V3NbMn4 in Pmmm
functional: PBEsol
density: 8.014 g/cm³
mean distance to the nearest neighbour: 2.456 Å
lattice constant a: 2.891 Å
lattice constant b: 4.086 Å
lattice constant c: 8.164 Å
mean distance from the V site to its first shell of neighbours: 2.623 Å

HfZr2S5Te in P1
functional: optPBE-vdW
remark: doubtful
electron effective mass: 0.61 m_e

Mg<sub>6</sub>RhPt<sub>5</sub> in Cmmm, #65, -3% [010] uniaxial strain
functional: r2SCAN
volume: 15.2 Å³/atom

rock-salt HgS in Fm-3m
functional: r2SCAN+D3(BJ)
remark: doubtful
energy relative to the P3221 structure: 149.5 meV/atom

Nb<sub>2</sub>Ti<sub>3</sub>Mo<sub>4</sub> in P-3m1, #164
functional: rSCAN
density of states within about 0.2 eV of the Fermi level: 1.028 states/eV per atom

LaPtGa<sub>2</sub> in Cmcm, #63
functional: PET-MAD-S 1.6 (machine-learned potential)
formation energy: -1.00 eV/atom

WSiO<sub>4</sub> in I4<sub>1</sub>md, #109, Imm2 ordered phase
functional: PBEsol
volume: 9.4 Å³/atom

Cd<sub>2</sub>Be<sub>3</sub>O<sub>5</sub> in I-4m2, #119
functional: HSE06
remark: doubtful
hole mass (harmonic mean over directions): 0.925 m_e

Ga<sub>7</sub>AsSb<sub>6</sub> in I-4m2, #119
functional: HSE06
electron effective mass: 0.04 m_e

double perovskite Ba<sub>2</sub>NiMoO<sub>6</sub>
functional: HSE06
formation energy: -2.45 eV/atom

CaSnBi<sub>2</sub>O<sub>8</sub> in Imm2, #44
functional: MACE-MPA-0+D3(BJ) (machine-learned potential)
bulk modulus: 117 GPa

Rb2TlAs in Amm2
functional: r2SCAN
hole mass (harmonic mean over directions): 0.744 m_e
shear modulus (Hill average): 7.08 GPa
Young's modulus (Hill average): 18.47 GPa
Poisson's ratio (Hill average): 0.304
longitudinal speed of sound in a polycrystal: 2.322 km/s

kesterite Cu<sub>2</sub>ZnSnSe<sub>4</sub> in I-4, #82, -1% [100] uniaxial strain
functional: PET-OMat-S (machine-learned potential)
volume: 23.8 Å³/atom
lab value: unstrained Cu2ZnSnSe4 (I-42m): volume = 22.93 Å³/atom (diffraction)

wurtzite-derived BeSiN<sub>2</sub>, -0.75% biaxial strain parallel to (001)
functional: PET-OMAD-S (machine-learned potential)
energy relative to the unstrained cell: 1.777 meV/atom
mean in-plane stress, positive in tension: -4.573 GPa

NbAuMg in P63/mmc
functional: PET-MAD-S 1.6 (machine-learned potential)
lowest optical phonon at the zone centre (negative if imaginary): 63.84 cm⁻¹

InAl5As3P3 in P3m1, -2.25% uniaxial strain along [11-20]
functional: r2SCAN
volume: 22.2 Å³/atom